DFT results

According to Stillinger-Weber (force field), ordered Hg0.5Zn0.5Te (space group P-4m2) (-3% (110) biaxial strain) has a total energy per atom referenced to zero strain of 10.07 meV/atom and a direction-averaged in-plane stress σip (positive for tension) of -1.817 GPa. According to PBEsol, Zn2SSe (space group P-4m2) has an energy difference ΔE with respect to the P3m1 phase of -5.89 meV/atom. According to PET-OMat-S (machine-learned potential), NbHf4N5 (space group I4/mmm) (-2.4% (100) biaxial strain) has an atomic volume of 11.2 Å3/atom. In the lab, TiO2 (P42/mnm) shows a volume of 10.41 Å³/atom (diffraction). At the PBEsol level, titanium dioxide (space group P6_222) shows an atomic volume of 19.6 Å3/atom. At the PET-OMat-S (machine-learned potential) level, Ga3ScO6 (space group Cm) (+2.4% (001) biaxial strain) shows a total energy per atom referenced to zero strain of -6.037 meV/atom and a direction-averaged in-plane stress σip (positive for tension) of -0.091 GPa. According to MACE-MPA-0 (machine-learned potential), NbTaLi2O6 (space group Pmm2) has a G_VRH of 53.16 GPa, a Young's modulus E in the Hill approximation of 135.6 GPa, an isotropic Poisson ratio (VRH) of 0.276, a vL (polycrystal) of 5.916 km/s, a speed of sound (shear waves, polycrystal) of 3.293 km/s and a ΘD (elastic) of 464.3 K. According to PBE+U, SnV4Pb5O15 (space group Cm) has a max. atomic spin moment ms of 1.040 μB. According to PET-OMAD-S (machine-learned potential), sodium metathioborate (space group R3m) has a ΔHf of -0.34 eV atom⁻¹. According to PBE+U, CuLi2F4 (space group P2_1/c) has a directionally averaged hole effective mass (harmonic mean) of 4.077 mₑ and a max. atomic spin moment ms of 0.810 μB. At the r²SCAN level, Ca7MnPt2O12 (space group R32) shows a magnetization M of 0.23 μB/atom. At the PBE level, Ca6SiGeO2 (space group Imm2) shows a unit-cell parameter a of 6.687 Å, a lattice parameter b of 9.460 Å, a lattice parameter c of 6.718 Å, a ρ of 2.916 g cm⁻³, an average nearest-neighbor distance of 2.518 Å and a minimum distance from Ge to its nearest neighbors of 3.073 Å. At the LAK level, InSc6YN8 (space group Pm) shows a theoretical lowest direct band-gap energy E_dir of 0.813 eV.